DFT results

RbCu3Br2Cl2 (C2, no. 5)
functional: DD-r²SCANH with spin-orbit coupling
calculated VBM–CBM gap: 4.48 eV

Pb2ZnMoO6 (R3m)
functional: DFT-HSE06
calculated VBM–CBM gap: 2.90 eV

RaCdBiP (P4/nmm, no. 129)
functional: r²SCAN+rVV10
volume per atom: 30.7 Å^3/atom

ThCo3Ni2 (P6/mmm, no. 191)
functional: DFT-r2SCAN
volume per atom: 14.0 Å^3/atom

Na2Ag2Sn (R-3m, no. 166), wavelength: 633, thickness: 10
functional: DFT-PBEsol
minimum ħω_p over polarizations: 3.74 eV
second-largest principal plasma energy ħω_p as a fraction of the largest: 1
spectral reflectance at 633 nm: 55 %
localized surface plasmon resonance quality factor −ε1/ε2 at 633 nm: 0.43
CIELAB lightness: 75
redness (a*): 13

Ba3Rh4Ge4 (I-43m)
functional: DFT-PBEsol
magnetization M: 0.00 μB per atom

ordered Hf0.5Zr0.5Se0.5S2.5 (Pm, no. 6)
functional: DFT-r2SCAN
volume per atom: 22.0 Å^3/atom

rock-salt TlCl (Fm-3m, no. 225)
functional: DD-r²SCANH with spin-orbit coupling
calculated VBM–CBM gap: 3.57 eV
measured: TlCl (Pm-3m): band gap = 3.2 eV (single crystal, luminescence excitation spectra)

La6SnSb (Fm-3m)
functional: DFT-PBE
enthalpy of formation: -0.56 eV/atom

Na2Tl2OBr2 (I4/mmm)
functional: r²SCAN+rVV10
remark: without LO-TO splitting
ω_max(Γ): 330 cm^-1

defect chalcopyrite ZnGa2Te4
functional: r²SCAN+rVV10
calculated minimum vertical gap between the valence and conduction bands: 1.59 eV
measured: band gap = 1.35 eV (defect chalcopyrite, 298 K)

Os3Ge7 (Im-3m)
functional: DFT-PBEsol
direction-averaged CLTE (PBEsol, full QHA, T = 300 K): 8.5 ppm/°C
magnitude ratio of negative to positive mode contributions to the CTE at 300 K (PBEsol): 0.0 %
PBEsol thermal expansion mismatch with 8 × 10⁻⁶/K (average linear coefficient from 300 to 1000 K): 0.5 ppm/°C

BiCuHgSe3 (Pc, no. 7)
functional: r²SCAN+rVV10
calculated minimum vertical gap between the valence and conduction bands: 0.35 eV

Ba2Al2I (P63/mmc)
functional: r²SCAN+rVV10
volume per atom: 36.0 Å^3/atom

Lu2IrH2 (I4/mmm, no. 139)
functional: DFT-r2SCAN
enthalpy of formation: -0.86 eV/atom

La3Au3Sb4 (I-43d, no. 220)
functional: r²SCAN+rVV10
calculated VBM–CBM gap: 0.75 eV
measured: band gap = 0.15 eV (polycrystal, optical reflectivity)